According to HISS, Ba4Pt (space group Pm-3m, cubic) (under biaxial strain of +1.5% in the (001) plane) has a computed bandgap of 0.00 eV.
According to hybrid DFT (HSE06), PbHg3S2Se2 (space group Pmm2, orthorhombic) (Aem2 ordering) has a computed bandgap of 1.28 eV.
According to DFT (r2SCAN), MoB3 (space group R-3m, rhombohedral) (with the lattice vectors of CrB3) has a N(E) within ~0.2 eV of EF of 0.200 states/eV per atom.
According to TASK, Sr2LaTaO6 (space group R-3, rhombohedral) has a median optical excitation energy of 10.29 eV.
At the DFT (r2SCAN) level, SbP3 (space group R3, rhombohedral) shows an average volume per atom of 23.0 A^3/atom.
According to DFT (r2SCAN), Lu2Co2O3Se2 (space group I4/mmm, tetragonal) (remark: not the ground state; doubtful) has an average volume per atom of 15.2 A^3/atom.
At the r²SCAN+D3(BJ) level, LaHAt2 (space group R3m, rhombohedral) shows a reciprocal of the direction-averaged inverse hole effective mass of 1.390 mₑ, an isotropic shear modulus μ (Hill approximation) of 13.75 GPa, a polycrystalline Young's modulus (Hill) of 34.36 GPa, a C11 of 66.59 GPa and a C12 of 16.46 GPa.
At the DFT (r2SCAN) level, LaTiAl2O6 (space group P4/mmm, tetragonal) shows a net magnetic moment μ of 0.10 μB per atom.
According to PET-OMAD-S (machine-learned potential), PbZrN2 (space group R-3m, rhombohedral) (with the lattice vectors of CaZrN2) has a K0 of 243 GPa.
According to DFT-PBEsol, Ba3NbFe2S9 (space group P-3m1, trigonal) has a N(E) within ~0.4 eV of EF of 0.557 states/eV per atom, a spin polarization ratio near the Fermi energy of -31.59 % and a maximum atom-resolved spin moment of 2.651 μB.
At the SevenNet-l3i5 (machine-learned potential) level, MgInSnPb (space group P4mm, tetragonal) (remark: doubtful: it relaxed to a cell whose proportions differ from the given one's by over 8%) shows a K0 of 39 GPa.
According to hybrid DFT (HSE06), Cs2ZrClBr5 (space group I4mm) has a computed bandgap of 3.93 eV.
At the DFT (r2SCAN) level, Mg2MnSe3 (space group Imm2, orthorhombic) (↑↑↓) shows a net magnetic moment μ of 0.28 μB per atom.
According to DFT (r2SCAN), ZnWO4 (space group C2, monoclinic) has an average volume per atom of 11.5 A^3/atom. When ZnWO4 (P2/c) is measured, the volume is 11.03 Å³/atom (diffraction).
According to DFT-PBEsol, Ru6Al (space group R-3, rhombohedral) has a N(E) within ~0.2 eV of EF of 1.194 states/eV per atom.
According to DFT-PBEsol, SmAuGe (space group Cmc21, orthorhombic) ((0001) biaxial strain, ε∥ = -3%, ε⊥ = 0) has a net magnetic moment μ of 0.00 μB per atom.
At the SevenNet-l3i5 (machine-learned potential) level, CuZn (space group Pmmn, orthorhombic) shows an isotropic shear modulus μ (Hill approximation) of 20.23 GPa, a polycrystalline Young's modulus (Hill) of 57.24 GPa, an isotropic Poisson ratio (VRH) of 0.415, a polycrystalline P-wave velocity of 4.123 km/s, a polycrystalline shear wave velocity of 1.572 km/s and an elastic-constant Debye temperature TD of 225.3 K. When CuZn (Pm-3m) is measured, the shear modulus is 36.9 GPa (298 K, Hill average of single-crystal elastic constants, ultrasonic) and the Poisson's ratio is 0.356 (298 K, adiabatic, Hill average of single-crystal elastic constants, ultrasonic). When CuZn (bcc) is measured, the Young's modulus is 98.067 GPa (polycrystal). When CuZn (β' (CsCl type), Pm-3m) is measured, the Debye temperature is 252 K (from Mössbauer second-order Doppler shift, about 49 at.% Zn, 67Zn Mössbauer second-order Doppler).
At the SCAN level, SrO (space group P63/mmc, hexagonal) (under biaxial strain of +2% in the (11-20) plane) shows an onset of the high-absorption region (α ≥ 10/μm) of 4.133 eV, a R(589 nm) of 10.82 %, a real refractive index (589 nm) of 1.980, an optical extinction coefficient at a wavelength of 589 nm of 0.000, a real refractive index (193 nm) of 1.712 and an optical extinction coefficient at a wavelength of 193 nm of 0.768. When unstrained SrO (Fm-3m) is measured, the refractive index is 1.87 (average index).
According to r²SCAN-L, Li2ThAs2 (space group P-3m1, trigonal) has an electron effective mass of 0.67 mₑ.
At the PBEsol+DMFT level, PdO2F (space group C2221, orthorhombic) shows a largest local d moment surviving at long times in the paramagnet of 0.718 μB and a maximum equal-time d-shell moment of 1.274 μB.
According to DFT-PBEsol, TaW4Cr4 (space group I4/mmm) (at 3 GPa) has an average volume per atom of 13.8 A^3/atom.
According to SCAN, SrRh2O6 (space group P-31m, trigonal) has a net magnetic moment μ of 0.45 μB per atom.
According to SevenNet-l3i5 (machine-learned potential), La3SO3 (space group R-3) has an enthalpy of formation of -3.08 eV per atom.
At the DD-PBE0 level, Ca3MgW4O16 (space group C2, monoclinic) shows a computed bandgap of 5.53 eV.
According to DFT-PBEsol, MnCoLi2 (space group P4/mmm, tetragonal) (remark: doubtful) has an average distance from the Li site to its 12 nearest neighbors of 2.609 Å.
At the DFT (r2SCAN) level, C10H6Br2AuI4N2 (space group P-1, triclinic) (remark: doubtful: it includes the strain energy of another functional's geometry) shows an enthalpy of formation of 0.01 eV per atom.
According to DFT (r2SCAN), BiSbOSe2 (space group Cmc21, orthorhombic) has a reciprocal of the direction-averaged inverse hole effective mass of 0.495 mₑ.
At the HSEsol level, CrZn (space group P4/nmm, tetragonal) (up-down-up-down spin configuration) shows a computed bandgap of 0.00 eV.
At the vdW-DF3-opt1 level, IrPt4Al5 (space group P4/mmm, tetragonal) (with the lattice vectors of IrCo4Al5) shows a N(E) within ~0.2 eV of EF of 0.318 states/eV per atom.
According to hybrid DFT (HSE06), TiAg (space group P4/mmm) has a N(E) within ~0.2 eV of EF of 1.022 states/eV per atom, an avg. Fermi velocity vF of 4.584 10⁵ m/s, a C11 of 53.05 GPa, a C12 of 195.9 GPa, a C13 of 97.36 GPa and a C33 of 169.9 GPa.
At the DFT (r2SCAN) level, Rb2Pt3S4 (space group Fmmm) (-3% biaxial strain in the (001) plane, other dimensions held) shows an electron effective mass of 0.81 mₑ.
At the DFT-PBEsol level, 4H-ZnS (space group P63mc, hexagonal) (remark: without LO-TO splitting) shows an ω_max(Γ) of 338 1/cm. In the lab, ZnS (F-43m) shows a highest zone-centre phonon of 277.5 cm⁻¹ (16 K, Raman scattering).